| Formula | Symmetry | System | experiment | Functional | Remark | Result |
|---|---|---|---|---|---|---|
| CuMnAl2 | P4/mmm | substitutional cobalt on the copper site, 1 out of 8 | - | PBEsol | - | substitution energy E_sub -0.72 eV |
| Cr2VSeSTe4 | - | 2D form | - | r²SCAN | not the ground state; doubtful | WF 4.99 eV |
| GeSi5 | P3m1 | - | - | PBE | - | lattice constant a 3.897 angstrom; c-axis length 9.537 angstrom |
| MoTaSe4 | Cm | 2D form, 2-layer | - | MS2 | - | WF 5.60 eV |
| gamma-TiAl | P4/mmm | (101) surface, 13.9 Å film | bulk TiAl (phase not stated): band gap = 0 eV (metallic, no gap) | PBE | - | computed energy band gap 0.00 eV |
| RhCo | R-3m | (10-10) surface, 4.5 Å film | - | PBEsol | - | average DOS within approximately ±0.2 eV of the Fermi level 1.560 states/eV per atom; spin polarization P close to the Fermi level -16.91 %; highest spin moment of any atom 1.936 μB |
| Pd3AgCo10 | Pm | - | - | PBE | - | average DOS within approximately ±0.4 eV of the Fermi level 1.051 states/eV per atom; spin polarization P close to the Fermi level -68.09 %; highest spin moment of any atom 1.853 μB; alloy formation enthalpy from the R-3m parent compounds Co5Pd2 and Co5Ag2 3.364 meV atom⁻¹ |
| ScInO3 | P63/mmc | - | - | PBEsol | - | lattice constant a 3.431 angstrom; c-axis length 12.54 angstrom |
| MoSeTe | Cm | neutral Mo vacancy (next to 1 Se and 5 Te), 24-atom cell, from the pure elements | - | r2SCAN+rVV10 | - | energy of formation 3.34 eV |
| KMgSb | P63mc | (10-10) surface, 4.2 Å film | - | PBEsol | - | IP 3.50 eV |
| ScGe2SbS5 | P3m1 | sheet, 1 layer | - | LDA | doubtful | IP 6.80 eV |
| hcp copper | P63/mmc | (0001) surface plane, t_film = 4.1 Å | - | PBEsol | - | average DOS within approximately ±0.2 eV of the Fermi level 0.360 states/eV per atom |
| Zr2Hf5N7 | R-3m | - | - | vdW-DF-C09 | - | average DOS within approximately ±0.4 eV of the Fermi level 0.295 states/eV per atom |
| SnTaTe4 | P2/m | 2D form, 2-layer | - | PBE+D3(BJ) | - | average DOS within approximately ±0.2 eV of the Fermi level 0.325 states/eV per atom |
| tetragonal WO3 | P4/ncc | Nb substituting for W, 1 in 8 | - | PBEsol | - | lattice constant a 5.381 angstrom; c-axis length 7.760 angstrom; average of the 5 shortest interatomic distances from the doping site 1.931 angstrom; relative change in volume per atom 3.335 % |
| AlInS3 | Cc | - | - | r²SCAN | - | cell volume per atom 24.6 Å³ per atom |
| YPb2VO6 | Amm2 | (010) surface, 6.2 Å film | - | vdW-DF | - | IP 4.99 eV |
| zirconium chloronitride | R-3m | 2D form, 1L | bulk ZrNCl (R-3m): band gap = 3.0 eV | r²SCAN | - | computed energy band gap 2.20 eV |
| SnSi4C2Ge3 | Cm | substitutional phosphorus on the germanium site (site 3 of 3), 1 out of 9 | - | MACE-MPA-0 (machine-learned potential) | - | substitution energy E_sub -0.71 eV |
| TiMoN2 | P-6m2 | (11-20) surface, 4.3 Å film | - | PBE | - | WF 3.86 eV |
| Ti2ZrHf2N5 | I4/mmm | substitutional oxygen on the nitrogen site (next to 4 Hf, 1 Ti and 1 Zr), 20% O doping | - | LDA | - | average DOS within approximately ±0.4 eV of the Fermi level 0.341 states/eV per atom |
| NbTaC2 | R-3m | (11-20) surface plane, t_film = 7.9 Å | - | r²SCAN | - | surface energy σ 3.41 J/m² |
| Al2Ru6Nb3Ti | P-3m1 | - | - | r²SCAN | doubtful | average DOS within approximately ±0.4 eV of the Fermi level 0.260 states/eV per atom |
| Al2GaIn5N8 | Pm | - | - | PBE | - | crystallographic density D_x 6.032 g/cc; average nearest-neighbor distance ⟨d_NN⟩ 2.001 angstrom; lattice constant a 5.550 angstrom; b-axis lattice constant 3.393 angstrom; c-axis length 11.84 angstrom; lattice angle β of the conventional cell 90.02 degrees |
| GaIn3As4 | P-43m | neutral indium vacancy defect, 32-atom supercell | - | PBE+D3 | doubtful: the moment doesn't fit the electron count, so bands are partly filled on this k-mesh | net spin magnetization integrated over the cell 1.182 μB; highest spin moment of any atom 0.073 μB |
| zinc telluride | F-43m | substitutional silver on the zinc site, 1 out of 16 | undoped ZnTe (F-43m): band gap = 2.26 eV | PBEsol | - | computed max. energy gap near E_F 1.167 eV; computed occupied-unoccupied gap 0.000 eV |
| HfWO5 | Pmm2 | N substituting for O (site 3 of 6), 5% N | - | SCAN | - | computed max. energy gap near E_F 0.512 eV; computed occupied-unoccupied gap 0.000 eV |
| Al2AsBi | P3m1 | (11-20) surface plane, t_film = 6.4 Å | - | PBE | - | electron affinity 4.26 eV |
| Al6CuNi2Pt | P3m1 | - | - | r²SCAN | - | lattice constant a 4.098 angstrom; c-axis length 9.942 angstrom; crystallographic density D_x 6.176 g/cc; average nearest-neighbor distance ⟨d_NN⟩ 2.420 angstrom; shortest interatomic distance 2.378 angstrom |
| Mo3WS8 | Pmm2 | neutral molybdenum vacancy defect (site 2 of 3), 24-atom supercell | - | PBE+D3(BJ) | - | average outward displacement of the defect's nearest neighbors -0.006 angstrom; largest displacement magnitude among host-lattice atoms 0.050 angstrom |
| LiBe2 | Fd-3m | - | - | PBE+D4 | - | average DOS within approximately ±0.4 eV of the Fermi level 0.247 states/eV per atom |
| In2GeSiO7 | Cm | - | - | HSE06@PBE | - | computed max. energy gap near E_F 4.197 eV; computed occupied-unoccupied gap 4.197 eV |